DFT results

Formula & Symmetry & Case & Method & Volume [Å³/atom] & experimental value \\
\hline
triclinic TaNb$_{2}$WO$_{8}$ & P-1, #2 & - & PET-OMat-S (machine-learned potential) & 12.4 & - \\
monoclinic ordered W$_{0.5}$Mo$_{1.5}$N & Cm, #8 & - & PBE & 12.2 & - \\
orthorhombic Pt$_{2}$NiAg$_{2}$Cu$_{7}$ & Pmm2, #25 & - & SevenNet-l3i5 (machine-learned potential) & 13.5 & - \\
ZnI2O6 & P21 & +0.75% biaxial strain in the (001) plane & r2SCAN & 14.9 & - \\
orthorhombic CoNi$_{3}$ & Cmmm, #65 & ε$_{biax}$ = +1% in the (001) plane & PBEsol & 10.5 & - \\
orthorhombic ordered In$_{0.5}$Al$_{0.5}$N & Pmc2$_{1}$, #26 & - & PET-OMAD-S+D3(BJ) (machine-learned potential) & 12.5 & - \\
tetragonal zirconium oxysulfide & - & -3% uniaxial strain parallel to [110] & r2SCAN & 13.6 & unstrained ZrOS (P213): volume = 15.40 Å³/atom (diffraction) \\
monoclinic TiW & P2$_{1}$/m, #11 & ε$_{biax}$ = +1% in the (001) plane & EAM (force field) & 17.1 & - \\
wurtzite MgO & P63mc & - & rigid-ion Morse (force field) & 12.1 & MgO (Fm-3m): volume = 9.35 Å³/atom (300 K, diffraction) \\
rock-salt NaBr & Fm-3m & - & PBE & 27.4 & volume = 26.65 Å³/atom (305 K, diffraction) \\
hexagonal titanium (Ti) & P6/mmm, #191 & - & r2SCAN & 17.0 & Ti (P63/mmc): volume = 17.66 Å³/atom (diffraction) \\
monoclinic Cu$_{2}$TlSe$_{2}$O$_{10}$ & C2/m, #12 & ε$_{biax}$ = -3% in the (001) plane & LDA & 13.0 & - \\
wurtzite magnesium selenide & - & - & PBE & 27.6 & - \\
hexagonal manganese telluride (MnTe) & P6$_{3}$/mmc, #194 & - & MACE-MPA-0 (machine-learned potential) & 23.9 & MnTe (Fm-3m): volume = 26.73 Å³/atom (diffraction) \\
monoclinic Bi$_{3}$SbTe$_{6}$ & Pm, #6 & +2.4% uniaxial strain parallel to [100] & GFN1-xTB (tight binding) & 30.4 & - \\
orthorhombic ordered Sn$_{0.75}$Si$_{0.25}$O$_{2}$ & Cmmm, #65 & ε$_{biax}$ = +3% in the (100) plane & PBE & 11.8 & - \\